First-principles data

A sheet of WMoO6 (-2.4% uniaxial strain along a shortest lattice vector) was studied in PBE, where its a equals 3.635 Å, its b equals 3.874 Å, its average distance from each atom to its closest neighbor equals 1.779 Å, its thickness excluding van der Waals radii equals 6.563 Å, its smallest first-neighbour distance of molybdenum equals 1.680 Å and its longest Mo bond length in the first coordination shell equals 2.136 Å.
Within PBE, Au3In2Sn3 in No. 6 (ε_biax = -1.2% in the (010) plane) is found to have an a of 6.748 Å, a b of 4.035 Å, a c-axis length of 7.520 Å, a ρ of 9.802 g/cm³, an average distance from each atom to its closest neighbor of 2.866 Å and a smallest first-neighbour distance of tin of 2.788 Å.
O3-NaCoO2 in No. 166 ([0001] axis strained uniaxially by -3%) was studied in PBEsol, where its a equals 2.907 Å, its c-axis length equals 14.92 Å, its ρ equals 5.196 g/cm³, its average distance from each atom to its closest neighbor equals 2.014 Å, its smallest first-neighbour distance of sodium equals 2.282 Å and its longest Na bond length in the first coordination shell equals 2.282 Å. Experiment gives unstrained NaCoO2 (rhombohedral layered, R-3m) a = 2.888, c = 15.599 Å (300 K, hexagonal setting, powder XRD).
Fe2PtNi in No. 47 was studied in PBEsol, where its a equals 2.609 Å, its b equals 3.617 Å, its c-axis length equals 5.148 Å, its ρ equals 12.49 g/cm³, its average distance from each atom to its closest neighbor equals 2.479 Å and its smallest first-neighbour distance of platinum equals 2.574 Å.
Within PBE+D3(BJ), NbW3S3Se5 in No. 6 is found to have an a of 5.661 Å, a b of 3.270 Å, a c-axis length of 12.47 Å, a ρ of 8.169 g/cm³, an average distance from each atom to its closest neighbor of 2.464 Å and a lattice angle β of the conventional cell of 90.55 deg.
Eu2Ir3Pb5 in Cmc21 was studied in PBE+U, where its a equals 4.624 Å, its b equals 28.03 Å and its c-axis length equals 7.620 Å.
SnGeSiN4 in No. 6 ([100] axis strained uniaxially by -1%) was studied in PBEsol, where its a equals 7.868 Å, its b equals 3.125 Å, its c-axis length equals 8.117 Å, its ρ equals 5.161 g/cm³, its average distance from each atom to its closest neighbor equals 1.828 Å and its smallest first-neighbour distance of germanium equals 1.816 Å.
HgTiNSb in No. 156 (external pressure of 2 GPa) was studied in PBE, where its a equals 4.166 Å, its c-axis length equals 6.117 Å, its ρ equals 6.939 g/cm³, its average distance from each atom to its closest neighbor equals 2.167 Å, its smallest first-neighbour distance of antimony equals 2.715 Å and its longest Sb bond length in the first coordination shell equals 3.303 Å.
HfGeO4 in No. 113 (ε_biax = +1.2% in the (001) plane) was studied in PBEsol, where its a equals 4.670 Å, its c-axis length equals 6.084 Å, its ρ equals 7.889 g/cm³, its average distance from each atom to its closest neighbor equals 1.936 Å, its smallest first-neighbour distance of hafnium equals 2.052 Å and its longest Hf bond length in the first coordination shell equals 2.088 Å.
Within PBEsol, Cu6Sn5 in No. 15 (ε_biax = +2% in the (001) plane) is found to have an a of 11.11 Å, a b of 7.406 Å, a c-axis length of 9.618 Å, a ρ of 8.282 g/cm³, an average distance from each atom to its closest neighbor of 2.598 Å and a smallest first-neighbour distance of tin of 2.632 Å. Experimentally, Cu6Sn5 (C2/c) has a = 11.022, b = 7.282, c = 9.827 Å (on the paper's own axes). Experimentally, unstrained Cu6Sn5 (NiAs type, P63/mmc) has a density of 8.28 g/cm³.
Within r²SCAN, Ca5Ga2As6 in No. 55 (ε_biax = +2.4% in the (100) plane) is found to have an a of 11.29 Å, a b of 13.49 Å, a c-axis length of 4.253 Å, a ρ of 4.048 g/cm³, an average distance from each atom to its closest neighbor of 2.708 Å and a smallest first-neighbour distance of gallium of 2.477 Å. As measured, Ca5Ga2As6 (Pbam) has a = 11.357, b = 13.224, c = 4.138 Å (diffraction, on the paper's own axes). As measured, unstrained Ca5Ga2As6 (orthorhombic, Pbam) has a density of 4.218 g/cm³ (X-ray density).
Ru2IrNi in P2/m was studied in PBEsol, where its a equals 4.517 Å, its b equals 2.654 Å, its c-axis length equals 4.563 Å, its ρ equals 14.55 g/cm³, its average distance from each atom to its closest neighbor equals 2.619 Å and its lattice angle β of the conventional cell equals 109.1 deg.
Within PBEsol, ordered Sn0.5Ge0.5 in No. 216 is found to have an a of 6.109 Å, a ρ of 5.574 g/cm³, an average distance from each atom to its closest neighbor of 2.645 Å, a smallest first-neighbour distance of tin of 2.645 Å and a longest Sn bond length in the first coordination shell of 2.645 Å.
Nb3Te4 in P63/m was studied in r²SCAN, where its a equals 10.80 Å, its c-axis length equals 3.667 Å, its ρ equals 7.068 g/cm³ and its average distance from each atom to its closest neighbor equals 2.807 Å. Experiment gives Nb3Te4 (P63/m) a = 10.671, c = 3.647 Å.
Bi2Te2S in No. 160 was studied in PBE+D3(BJ), where its a equals 4.265 Å, its c-axis length equals 29.11 Å, its ρ equals 7.663 g/cm³ and its average distance from each atom to its closest neighbor equals 2.970 Å. Experimentally, Bi2Te2S (tetradymite, R-3m) has a density of 7.3 g/cm³ (natural mineral).
SrRuO3 in Pnma (+2.4% biaxial strain in the (100) plane) was studied in r²SCAN, where its a equals 5.389 Å, its b equals 8.039 Å, its c-axis length equals 5.701 Å, its ρ equals 6.365 g/cm³, its average distance from each atom to its closest neighbor equals 2.096 Å and its smallest first-neighbour distance of ruthenium equals 1.981 Å. In experiments on SrRuO3 (Pnma), a = 5.57 Å (on the paper's own axes). In experiments on unstrained SrRuO3 (orthorhombic perovskite, Pnma), the density is 6518 kg/m³.